Simulation summary

[LDA] wurtzite HgTe: atomic volume = 33.2 Å³ per atom; vs measured: HgTe (F-43m): volume = 33.85 Å³/atom (diffraction)